Computed values

Compound & Symmetry & Case & Functional & Result & lab value \\
\hline
TiHf$_{3}$O$_{8}$ & No. 215 & - & PBE0 & calculated bandgap energy 5.97 eV & - \\
GaIn$_{3}$PAs$_{3}$ & No. 6 & - & DFT (PBEsol) & volume 26.1 Å^3/atom & - \\
gamma-silver(I) iodide & - & initial space group I-4m2 & GFN1-xTB (tight binding) & volume 36.0 Å^3/atom & volume = 34.31 Å³/atom (diffraction) \\
Li$_{2}$AgNaH$_{8}$N$_{4}$ & No. 5 & +3.6% axial strain in the [001] direction & GLLB-SC & calculated smallest valence-to-conduction band gap at the same k-point 5.038 eV & - \\
AlTa$_{3}$C$_{2}$ MAX phase & - & - & SCAN & near-Fermi-level density of states (DOS, window half-width ≈ 0.4 eV) 0.178 states/eV per atom & - \\
HfTi$_{2}$CN$_{2}$ & No. 44 & - & PET-MAD-S 1.6 (machine-learned potential) & formation energy -1.70 eV per atom & - \\
tetragonal barium titanium oxide & No. 99 & biaxial ε$_{∥}$ = +1.5%, (100) plane & CHGNet 0.3.0+D3(BJ) (machine-learned potential) & volume 13.3 Å^3/atom & unstrained BaTiO3 (P4mm): volume = 12.86 Å³/atom (diffraction) \\
CuScS$_{2}$ & No. 156 & pressure: 6 GPa & DFT (PBE) & calculated bandgap energy 0.79 eV & CuScS2 (P3m1) at ambient pressure: band gap = 2.05 eV (powder, diffuse reflection spectroscopy) \\
anatase titania & No. 141 & - & PBEsol0 & calculated bandgap energy 4.34 eV & band gap = 3.2 eV (anatase) \\
SnCs$_{2}$SiO$_{4}$ & No. 164 & - & DFT (PBEsol) & formation energy -1.19 eV per atom & - \\
wurtzite CdS & P63mc & - & PBE0 & calculated bandgap energy 2.82 eV & band gap = 2.42 eV \\
TiHf$_{3}$S$_{8}$ & - & two-dimensional structure, -1% equibiaxial in-plane strain & r2SCAN meta-GGA & conduction band minimum below the vacuum level 5.62 eV & - \\